First-principles data

Tl3TaS4 (space group No. 217), niobium substitutional on tantalum, substituted fraction x = 1/4; GGA-PBEsol; energy of substitution: 0.11 eV
BaNiGe (space group No. 62); r2SCAN+SOC; electronic DOS in a window of about ±0.4 eV centered on the Fermi energy: 0.571 states/eV per atom
YCuO3 (space group Pbcm), S substituting for O (next to 2 Cu), 1 in 24; HSE; lattice parameter a: 3.722 Å; b lattice parameter: 12.54 Å; c-axis length: 5.303 Å; average of the 2 shortest interatomic distances from the doping site: 2.143 Å; volume change per atom: 2.921 %
NiCu2Zn3 (space group No. 164); HSE; electronic DOS in a window of about ±0.4 eV centered on the Fermi energy: 0.277 states/eV per atom
Cs2TlAs (space group No. 38), (010) facet, thickness t = 11.2 Å; HSE; computed Eg (direct): 0.564 eV
B4PAsSb2 (space group No. 160), neutral vacant antimony site (site 2 of 2), 32 atoms per supercell; PBEsol+SOC (remark: doubtful: the moment doesn't fit the electron count, so bands are partly filled on this k-mesh); total spin moment ms of the cell: 0.713 μ_B; maximum site-projected spin moment: 0.224 μ_B; maximum absolute site-resolved orbital moment m_orb: 0.000 μ_B
Ga7AlN5As3 (space group No. 8), neutral vacant arsenic site (site 3 of 3), 32-atom supercell, referenced to the pure elements; DFT-LDA (remark: doubtful: it includes the strain energy of another functional's geometry); energy of formation: -0.30 eV
In5NP3As (space group No. 8), (010) facet, thickness t = 8.1 Å; DFT-LDA (remark: doubtful: it includes the strain energy of another functional's geometry); specific surface energy: 0.72 J m⁻²
Y3C2, slab cut parallel to the (11-20) plane, ~7 Å thick, outermost Y replaced by Sc; rev-vdW-DF2; electron work function: 2.84 eV
Sr2CN2ClBr (space group No. 8), gallium substitutional on carbon, dopant: Ga, 12.5%; TM; total spin moment ms of the cell: 1 μ_B; maximum site-projected spin moment: 0.459 μ_B
Mn13Si3 (space group No. 221); r2SCAN+rVV10 (remark: doubtful: the run may have ended in a false, metastable or unconverged electronic or spin state); electronic DOS in a window of about ±0.4 eV centered on the Fermi energy: 0.650 states/eV per atom; electron spin polarization in an energy window around EF: -21.52 %; maximum site-projected spin moment: 3.571 μ_B
BeSnSb2 (space group No. 122), (110) facet, thickness t = 14.9 Å; r²SCAN; E_vac − E_CBM: 4.56 eV
VCrMnGe (space group F-43m), (110) surface, 6.1 Å film; r²SCAN (remark: doubtful); avg. NN distance rNN: 2.513 Å; height difference between the highest and lowest nuclei in the film: 4.593 Å; minimum distance between any two atoms: 2.503 Å
Li5AgV2S6Se2 (space group No. 8); HSE (remark: doubtful: it includes the strain energy of another functional's geometry); Ag3VS3Se–Li3VS3Se mixing energy (R3m endmembers as reference): -6.398 meV/atom
GeS (space group No. 186), nanosheet, number of layers: 1; HSE; computed band gap: 3.25 eV [measured: GeS (Pnma): band gap = 1.6 eV (nanostructure, 60 layers, absorption edge)]
Al6BAs7 (space group No. 160), zinc substitutional on aluminum (site 2 of 6), substituted fraction x = 1/24; HSE (remark: doubtful: a missing or small moment may come from starting with too little spin, or none); computed widest DOS gap near the Fermi level EF: 0.912 eV; computed occupied-unoccupied gap: 0.000 eV; total spin moment ms of the cell: 0.000 μ_B; maximum site-projected spin moment: 0.000 μ_B
Zr2PtGe2 (space group No. 12); HSE; electronic DOS in a window of about ±0.4 eV centered on the Fermi energy: 0.328 states/eV per atom
TiV5 (space group No. 65); HSEsol; electronic DOS in a window of about ±0.2 eV centered on the Fermi energy: 1.164 states/eV per atom
AuAg2Sn (space group No. 119), (100) facet, thickness t = 4.3 Å; MACE-MPA-0 (machine-learned potential); specific surface energy: 0.62 J m⁻²
Ta6VRu (space group No. 139), tungsten substitutional on vanadium, substituted fraction x = 1/4; GGA-PBEsol; electronic DOS in a window of about ±0.4 eV centered on the Fermi energy: 0.881 states/eV per atom
La2Sn2O7 (space group Fd-3m); optB88-vdW; computed widest DOS gap near the Fermi level EF: 2.832 eV; computed occupied-unoccupied gap: 2.832 eV [measured: band gap = 4.5 eV (pyrochlore)]
CdCl2-type CdBr2, nanosheet, 5 monolayers; r2SCAN+D3(BJ); computed Eg (direct): 3.546 eV [measured: bulk CdBr2 (R-3m): band gap = 4.47 eV]
Mg2La8In (space group C2/m), (001) surface, 15.2 Å film; DFT-LDA (remark: doubtful: it includes the strain energy of another functional's geometry); specific surface energy: 0.93 J m⁻²
Cd4ZnS5 (space group No. 160); GGA-PBEsol; computed Eg (direct): 1.080 eV